r2SCAN+rVV10 gives Cl1 In1 S2 Sn1 (space group Pnma) a mass density of 4.57 g/cm³ and a cohesive energy Ec of 3.55 eV/atom. r²SCAN gives N2 Sc1 Zr1 (space group R-3m) a shear modulus μ of 174 GPa and a Young's modulus of 419 GPa. r2SCAN+U predicts that Cr1 O24 Sr7 Ta4 V4 (space group Pc) has a shear modulus μ of 92 GPa and a Young's modulus of 232 GPa. r2SCAN+U predicts that Cu1 O1 (space group P42/m) has a net spin moment of 0.00 μB per atom. r²SCAN gives O13 P4 Pb3 (space group P1) a V/N of 14.0 A^3/atom. As measured, O13 P4 Pb3 (P-1) has a volume of 13.81 Å³/atom (diffraction). r²SCAN predicts that Gd1 Ge38 Na1 Se32 Te8 (space group P1) has an E_form of -0.21 eV/atom. r2SCAN+rVV10 predicts that 2H-MoTe2 has a shear modulus μ of 30 GPa and a Young's modulus of 71 GPa. r2SCAN+rVV10 predicts that Al1 Ge1 O6 Ta1 (space group P42nm) has a computed Eg of 2.63 eV. r²SCAN gives (NH4)3RbSn4Cl12 (space group P1) a V/N of 21.4 A^3/atom. r²SCAN predicts that ordered LiSr1.5Ca0.5YMg5N6 (space group P3m1) has a B0 of 112 GPa. r2SCAN+rVV10, against HSE06's band edges predicts that the H interstitial (H_i) in Ag2 Ge1 Hg1 S2 Se2 (space group C2) has a defect formation energy of interstitial hydrogen in the +1 charge state for EF at the top of the valence band of 0.34 eV. HSE06 with spin-orbit coupling where it matters, averaged at 300 K, over all directions predicts that ordered BeTe0.25Se0.75 (space group Pmn21) (carriers: holes) has a direction-averaged hole mass from HSE06 of 0.52 mₑ. r2SCAN+rVV10 predicts that the (40-1) surface of In3 Se2 Te2 (space group C2/m) has a surface energy of 0.36 J/m^2. r²SCAN predicts that the (010) surface of double perovskite Sr2ZnWO6 (space group P21/c) has a surface energy of 1.01 J/m^2. r²SCAN gives B8 La2 O15 (space group P2/c) a net spin moment of 0.00 μB per atom. r²SCAN gives the (0001) surface of Au7Hg (space group R-3m) a workfunction of 4.48 eV.